## Co9Cu5 (Amm2, orthorhombic), +1.2% biaxial strain in the (001) plane
PBEsol results
V/N: 10.8 Å³/atom

## TiSe2 (R-3m)
r2SCAN+D3(BJ) results
V/N: 22.5 Å³/atom
measured: TiSe2 (P-3m1): volume = 21.80 Å³/atom (diffraction)

## Cu2CdHfSe4 (Aem2, orthorhombic)
SevenNet-0 (machine-learned potential) results
V/N: 25.4 Å³/atom

## LuInCl6 (C2, monoclinic)
HSE06+D3 results
V/N: 29.0 Å³/atom